Simulation summary

Within PET-OMat-S+D3(BJ) (machine-learned potential), Cs$_2$PbGeI$_6$ (space group Fm$\bar{3}$m, No. 225) is found to have an average volume per atom of 45.4 Å³/atom. ordered Ge$_{0.25}$Si$_{0.75}$ (space group R3m, No. 160) (at 1.5 GPa) was studied in GFN1-xTB (tight binding), where its average volume per atom equals 22.1 Å³/atom. Te (space group Pm$\bar{3}$m, No. 221) ((110) in-plane biaxial strain of -1.5%) was studied in MACE-MPA-0 (machine-learned potential), where its average volume per atom equals 32.3 Å³/atom. In experiments on unstrained Te (P3121), the volume is 33.99 Å³/atom (diffraction). Within RPBE, ordered Hf$_{0.5}$Ti$_{0.5}$O$_2$ (space group I$\bar{4}$m2, No. 119) is found to have an average volume per atom of 13.3 Å³/atom. Within DFT-r2SCAN, B2 MnZn (space group Pm$\bar{3}$m, No. 221) ((001) in-plane biaxial strain of -1.6%) is found to have an average volume per atom of 14.1 Å³/atom. When unstrained MnZn (Pm-3m) is measured, the volume is 14.47 Å³/atom (diffraction). CoRu3Si4 (space group Pm) (+0.75% uniaxial strain along [100]) was studied in DFT-PBE, where its average volume per atom equals 13.3 Å³/atom. Within DFT-r2SCAN, Ta2Si (space group I4/mcm) is found to have an average volume per atom of 16.0 Å³/atom. Within PBE+D3(BJ), TaIrTe$_4$ (space group Pmn2$_1$, No. 31) ((001) in-plane biaxial strain of -2%) is found to have an average volume per atom of 24.7 Å³/atom.